VZr₂N₂ (110) surface (C2/m), d_slab = 4.1 Å
functional: DFT-LDA
computed energy band gap: 0.00 eV

SnTi₃ (Pm3̄m)
functional: HSE06 hybrid DFT
N(E) within ~0.4 eV of EF: 0.860 states/eV per atom

ZnPt₂Ti₃ (Pmma), manganese atom occupying a titanium lattice site (next to 6 Pt, 4 Ti and 2 Zn), 1-in-12 replacement
functional: r2SCAN meta-GGA
remark: doubtful
N(E) within ~0.4 eV of EF: 0.657 states/eV per atom
degree of spin polarisation around EF: 10.21 %
total magnetic moment per cell: 9.401 Bohr magnetons
largest single-site spin moment (m_max): 3.921 Bohr magnetons

HfS₂ (hafnium disulfide) (R3̄m), nanosheet, 2L
functional: rVV10
computed energy band gap: 1.18 eV
expt.: bulk HfS2 (1T, CdI2-type, P-3m1): band gap 1.99 eV (300 K, optical absorption)

RaF₂ (radium fluoride) (Fm3̄m), (111) surface, d_slab = 11.0 Å
functional: r2SCAN meta-GGA
surface energy γ: 0.31 J m⁻²

AgMnBr3 (C2/m), (010) surface, 12.2 Å film
functional: r2SCAN meta-GGA
net spin moment: 1.00 μ_B/atom

double perovskite barium holmium niobate (110) surface, d_slab = 5.9 Å
functional: r2SCAN meta-GGA
VBM depth below vacuum: 5.07 eV

SnCoRhTi (F4̄3m), gallium atom occupying a tin lattice site, 1-in-8 replacement
functional: r2SCAN meta-GGA
remark: not the ground state
energy of substitution: -0.45 eV

Ti4Ge2SnPb (P2/m)
functional: LDA+SOC
N(E) within ~0.4 eV of EF: 0.697 states/eV per atom

ZrHfS₄ (C2/c), neutral sulfur self-interstitial, 36-atom cell, chemical potentials of the pure elements
functional: optB88-vdW
remark: doubtful: it includes the strain energy of another functional's geometry
defect formation enthalpy ΔHf: 1.16 eV

NaY2AgSe4 (P2/m)
functional: AM05
computed largest eigenvalue gap in the neighborhood of the Fermi level: 1.540 eV
computed HOMO-LUMO energy gap ΔEHL: 1.540 eV

Mo₂Ti₂S₇Te (P3m1), neutral molybdenum-on-titanium antisite defect (6-fold site), supercell size: 36 atoms
functional: r²SCAN+D3(BJ)
N(E) within ~0.4 eV of EF: 0.312 states/eV per atom
degree of spin polarisation around EF: 31.15 %

Bi₂ScSbTe₆ (Pm)
functional: r²SCAN+D3(BJ)-ATM
computed largest eigenvalue gap in the neighborhood of the Fermi level: 0.814 eV
computed HOMO-LUMO energy gap ΔEHL: 0.814 eV

TiTa2Ru4Al (P4/mmm), (110) surface, 4.4 Å film
functional: DFT (PBEsol)
work function Φ: 4.63 eV

AlCr₅ (Cmmm), silicon atom occupying an aluminum lattice site, 1-in-4 replacement
functional: PBEsol+DMFT
maximum long-time d-shell magnetic moment in the paramagnetic phase: 1.057 Bohr magnetons
largest instantaneous d-electron local moment: 2.285 Bohr magnetons

MoNb₂Si₂ (P4/mbm), neutral niobium-on-molybdenum antisite defect, 30-atom cell, chemical potentials of the pure elements
functional: r²SCAN+SOC
remark: doubtful: it includes the strain energy of another functional's geometry
defect formation enthalpy ΔHf: -0.50 eV